Computed values

[r2SCAN] MgZr3C2 in P63/mmc: electron–phonon coupling constant times mean square phonon energy (r2SCAN, including any spin–orbit correction) = 208 meV², logarithmic moment ω_log of the Eliashberg spectral function at the r2SCAN level, after any spin-orbit correction = 21.3 meV, Jd (clean limit) = 0.00 MA/cm²
[r2SCAN+U] MgMnO3 ilmenite (remark: without LO-TO splitting): highest phonon wavenumber at q = 0 (without LO–TO splitting) = 689 cm^-1
[r2SCAN+rVV10] InAsSe in P21/m, #11: ρ = 5.47 g/cm³, energy relative to the most stable decomposition products = 50 meV per atom, atomization energy per atom = 3.21 eV/atom, total density of states (TDOS) at EF = 0.01 per eV per atom
[DD-r2SCANH with spin-orbit coupling] TaSbO4 in I41/amd, #141: theoretical VBM–CBM gap = 3.10 eV; vs observed: TaSbO4 (Pna21): band gap = 3.7 eV (powder, diffuse reflectance)
[r2SCAN] TaW2C2 in R-3m: shear elastic modulus = 153 GPa, tensile modulus = 400 GPa
[DD-r2SCANH with spin-orbit coupling] RbLaSi(CN2)4 in I-4: DD-r2SCANH minimum direct gap minus fundamental gap = 0.14 eV
[anisotropic Eliashberg theory in r2SCAN] Cs6RbS in C2/c: anisotropic Eliashberg Tc (r2SCAN) = 0.0 K
[r2SCAN] InAlSeS2 in P61, #169, temperature: 300: κL along c at 300 K (r2SCAN-BTE) = 3.58 W/(m·K)
[r2SCAN] Ca2Pt2Ag(112) in Immm, #71: work function Φ = 3.35 eV
[r2SCAN+U] Sr2Mo3O8(10-12) in P63mc, #186 (remark: may be polar): specific surface energy = 1.12 J/m^2
[r2SCAN] Ho2Sc in R-3m (remark: 4f levels left out): theoretical VBM–CBM gap = 0.00 eV
[r2SCAN] Sc2AlB2 in Cmmm, (041) surface: specific surface energy = 1.79 J/m^2
[r2SCAN+U] MgNi4O8 in R-3m, (0001) surface (remark: may be polar): specific surface energy = 1.35 J/m^2
[r2SCAN] PrNdSb4 in C2/m: second-largest principal plasma energy ħω_p as a fraction of the largest = 0.76, fraction of incident solar radiation absorbed by a flat surface = 46 %, visible light transmission (VLT) at 10 nm film thickness = 36 %, localized surface plasmon resonance quality factor −ε1/ε2 at 633 nm = 0.00, spectral reflectance at 633 nm = 46 %, variation of reflectance R with polarisation at 633 nm = 11 points
[r2SCAN+rVV10] BaAg2SiS4(010) in I222, #23: ionization energy = 5.26 eV
[r2SCAN+rVV10] Zr2CuSb3 in P-4m2, #115: ρ = 7.72 g/cm³, energy relative to the most stable decomposition products = 69 meV per atom, atomization energy per atom = 4.63 eV/atom, total density of states (TDOS) at EF = 0.46 per eV per atom